{"formula": "wurtzite aluminum nitride", "sg": "P63mc", "case": "Sn atom occupying an Al lattice site (Sn_Al), sublattice concentration 1/24", "xc": "TPSS", "net spin magnetic moment per cell [Bohr magnetons]": 0.926, "maximum site-projected spin moment [Bohr magnetons]": 0.156}
{"formula": "TiVO4(100) surface", "sg": "P-421m", "case": "4.6-Å-thick slab", "xc": "PBEsol", "surface energy γ [J/m^2]": 0.82}
{"formula": "Si2GeN4", "sg": "P21/m", "xc": "PET-OMat-S+D3(BJ) (machine-learned potential)", "average volume per atom [A^3/atom]": 11.1}
{"formula": "CoNiPtSi6", "sg": "Imm2", "xc": "PET-OMat-S (machine-learned potential)", "E_f [eV/atom]": -0.43}
{"formula": "Cr2O5 (dichromium pentoxide)", "sg": "Pmmn", "case": "sheet, 2-layer slab", "xc": "rev-vdW-DF2", "remark": "doubtful", "mean NN distance [Å]": 1.682, "thickness between the outermost atoms [Å]": 9.012, "average interlayer distance d [Å]": 4.687}
{"formula": "CdZn2S2Se(100) surface", "sg": "I-4m2", "case": "5.9-Å-thick slab", "xc": "HSE06@PBE", "calculated lowest direct bandgap [eV]": 2.812}
{"formula": "SnSiGe2O8", "sg": "P-1", "xc": "PBEsol", "effective mass of electrons [m_0]": 0.26}
{"formula": "6R-lead(II) iodide", "case": "sheet, 2-layer slab", "xc": "r2SCAN+rVV10", "calculated electronic band gap [eV]": 2.83, "observed": "PbI2 (P63mc): optical gap = 2.58 eV (nanostructure, 3 layers, 3 nm, 4 K, exciton photoluminescence peak wavelength)"}
{"formula": "CuGaSSe", "sg": "Cc", "xc": "PBE", "K0 [GPa]": 67}
{"formula": "Mo4S5Te3", "sg": "P3m1", "case": "vanadium atom occupying a Mo lattice site (site 4 of 4), sublattice concentration 1/16", "xc": "PBE+D3(BJ)", "substitution energy [eV]": -0.08}
{"formula": "Li2PdO2(010) surface", "sg": "Immm", "case": "7.6-Å-thick slab", "xc": "PBE", "mean NN distance [Å]": 1.941, "film thickness measured between the outermost atomic centers [Å]": 5.683, "smallest interatomic separation [Å]": 1.895}
{"formula": "ZrHf3O8", "sg": "Cmmm", "xc": "HSE06@PBE", "calculated electronic band gap [eV]": 5.65}
{"formula": "WMo", "sg": "Cmmm", "xc": "PET-OMAD-S (machine-learned potential)", "average volume per atom [A^3/atom]": 15.5}
{"formula": "FeSbAs", "sg": "Pmn21", "case": "(100) surface, 4.6 Å film", "xc": "PBEsol", "remark": "doubtful", "vacuum work function [eV]": 4.34}
{"formula": "GeSi2C2Sn", "sg": "I-4m2", "case": "Bi atom occupying a Ge lattice site (Bi_Ge), sublattice concentration 1/5", "xc": "r2SCAN", "D(E) averaged from about 0.4 eV below to about 0.4 eV above EF [states/eV per atom]": 0.108}
{"formula": "D023 zirconium trialuminide", "case": "Hg atom occupying an Al lattice site (Hg_Al) (site 3 of 3), dopant: Hg, 8.33%", "xc": "r2SCAN", "lattice parameter a [Å]": 4.050, "lattice constant c [Å]": 17.23, "average distance from the dopant site to its 12 nearest neighbors [Å]": 2.946, "volumetric strain based on volume per atom [%]": 2.665}